## Au₂BaHfSe₄ (I222, No. 23)
GGA-PBEsol results
remark: without LO-TO splitting
highest-frequency Γ mode without LO–TO splitting: 233 1/cm

## Mg₂Nb₂Sc (I4/mmm, No. 139), on the lattice of Mg2Hf2Sc
r²SCAN results
C33: 55.19 GPa
C44: 62.44 GPa
ν (Hill average): 0.254
longitudinal sound velocity vl (polycrystalline): 4.707 km s⁻¹
polycrystalline transverse sound velocity: 2.704 km s⁻¹
Debye temperature from elastic constants: 318.2 K

## Al₃CoNi₂ (P-3m1, No. 164)
PET-OMat-S (machine-learned potential) results
bulk modulus B: 160 GPa

## MnFeCoNi (R3m), +3% biaxial strain in the (0001) plane
GGA-PBEsol results
V/N: 11 Å3/atom

## ZnHF (Pmn21)
GW (G0W0 from PBE) results
theoretical direct gap Eg,dir: 4.951 eV
50th-percentile optical transition energy: 8.467 eV

## tin(IV) sulfide (Fd-3m, No. 227)
r²SCAN results
effective mass of electrons: 0.42 m0

## H4CrO2Cl2 (C2/m), spins parallel
GGA-PBEsol results
V/N: 13 Å3/atom

## C₄H₄GaI₃N₂ (P-1, No. 2)
LDA results
effective mass of electrons: 5.07 m0

## C₁₄H₄S₁₂ (P-1, No. 2), at 4 GPa
HSE06+D3(BJ) results
theoretical direct gap Eg,dir: 1.582 eV

## lithium orthovanadate (C2/m, No. 12)
LDA (VWN) results
theoretical VBM–CBM gap: 0.8 eV
experiment: Li3VO4 (Pmn21): optical gap = 3.87 eV (single crystal, UV-visible transmission edge)

## B₄V₃ (Immm, No. 71)
LDA (VWN) results
theoretical VBM–CBM gap: 0.0 eV

## SnO (Pmn21)
RS-DDH results
theoretical VBM–CBM gap: 2.2 eV
experiment: SnO (P4/nmm): band gap = 0.7 eV (indirect, approximate)

## Al₄NPSb₂ (I-42m, No. 121)
GGA-PBEsol results
formation energy from the elements: -0.3 eV atom⁻¹

## Li14Mn2O9 (P-3), +2% biaxial strain in the (0001) plane
PBEsol+DMFT results
largest long-lived d-shell local moment in the paramagnetic state: 4.767 μ_B
maximum short-time (τ = 0) d-shell moment: 4.790 μ_B

## Al₂N₂NbW₃ (P3m1, No. 156)
rSCAN results
DOS within ~0.2 eV of EF: 0.616 states/eV per atom

## AgCo₄ (R-3m, No. 166)
r²SCAN results
V/N: 12 Å3/atom

## CuIr₅ (P4/mmm, No. 123)
r²SCAN results
theoretical VBM–CBM gap: 0.0 eV

## La2Sb2O4I3Br (I4mm)
optB88-vdW results
V/N: 25 Å3/atom

## PbC2O4 (C2/c), +0.8% biaxial strain in the (010) plane
r2SCAN+rVV10 results
elastic strain energy: 0.205 meV/atom
mean in-plane stress σ∥ (positive = tensile): 0.529 GPa

## Cl₆CoNi (P-31m, No. 162), +3% uniaxial strain along [0001], other dimensions held
r2SCAN+rVV10 results
spin polarization near EF: 98.49 %
maximum site-projected spin moment: 1.051 μ_B

## BrCa₄ClH₆ (C2/m, No. 12), +3% uniaxial strain along [010]
HSE06 results
unit cell dimension a: 15.05 Å
b: 3.995 Å
lattice constant c: 6.649 Å
mass density: 2.619 g/cm^3
mean nearest-neighbour (NN) spacing: 2.417 Å
shortest Cl–X distance (X in the first shell): 3.020 Å

## Pt3Cu4Sn (C2/m), on the lattice of Pt3Pd4Sn
r²SCAN results
DOS within ~0.2 eV of EF: 0.332 states/eV per atom

## SnTe (P63/mmc), on the lattice of PbTe
r2SCAN+rVV10 results
DOS within ~0.2 eV of EF: 0.127 states/eV per atom

## O₄TaTi (P2₁/c, No. 14)
r²SCAN results
⟨d⟩ from the Ti site to its 8 NNs: 2.316 Å